{"formula": "As2SSb2SeTe4", "sg": "No. 44", "xc": "PET-OMat-S (machine-learned potential)", "remark": "without LO-TO splitting", "top zone-centre optical mode [cm⁻¹]": 189}
{"formula": "Li2Mn3O8Ta", "sg": "No. 166", "xc": "DFT (r2SCAN)", "calculated E_CBM − E_VBM over the mesh k-points only (may exceed the true Eg, taken as 0 if below 0.1 eV) [eV]": 0.16}
{"formula": "sylvanite AgAuTe4", "xc": "DFT (PBEsol)", "volume per atom [Å^3/atom]": 26.8, "lab value": "volume = 27.81 Å³/atom (diffraction)"}
{"formula": "CN3Nb4", "sg": "No. 31", "xc": "DFT (PBEsol)", "N(E) within ~0.4 eV of EF [states/eV per atom]": 0.320}
{"formula": "LiMn2S4", "sg": "No. 227", "case": "-2.25% [110] uniaxial strain", "xc": "DFT (PBE)", "remark": "doubtful", "N(E) within ~0.4 eV of EF [states/eV per atom]": 0.481, "spin polarization near the Fermi level [%]": -68.39}
{"formula": "N2TiZr", "sg": "No. 187", "case": "initial symmetry P3m1", "xc": "DFT (PBEsol)", "remark": "doubtful: it includes the strain energy of another functional's geometry", "heat of formation [eV/atom]": -1.84}
{"formula": "NbP", "sg": "No. 194", "xc": "DFT (PBEsol)", "ρ_calc [g/cm^3]": 5.453, "mean NN distance [Å]": 2.430, "lattice constant a [Å]": 4.208, "lattice constant c [Å]": 4.919, "shortest Nb nearest-neighbor distance [Å]": 2.430, "lab value": "NbP (tetragonal, I41md): density = 6.5 g/cm³ (298 K)"}
{"formula": "GeSb2Te4", "case": "sheet, lattice fixed to that of SnSb2Te4", "xc": "DFT (r2SCAN)", "calculated minimum direct band gap [eV]": 0.850}
{"formula": "NdGeSi", "sg": "Imma", "case": "-4.5% biaxial strain in the (001) plane, other dimensions held", "xc": "DFT (PBE)", "remark": "doubtful", "N(E) within ~0.2 eV of EF [states/eV per atom]": 1.312, "spin polarization near the Fermi level [%]": 67.72, "energy relative to the unstrained structure [meV/atom]": 40.18}
{"formula": "C2TaV", "sg": "No. 123", "xc": "DFT (PBE)", "lowest optical phonon frequency at Γ (imaginary shown as negative) [cm⁻¹]": 197.4}
{"formula": "Cd3Zn", "sg": "No. 221", "xc": "PBE+SOC", "calculated VBM–CBM gap [eV]": 0.00}
{"formula": "Mg2Zn2S3Se", "sg": "Amm2", "case": "-1% biaxial strain in the (100) plane", "xc": "DFT (PBE)", "orientationally averaged effective hole mass (harmonic average) [m_0]": 0.478, "energy relative to the unstrained structure [meV/atom]": 1.667, "average in-plane stress (tensile positive) [GPa]": -1.111}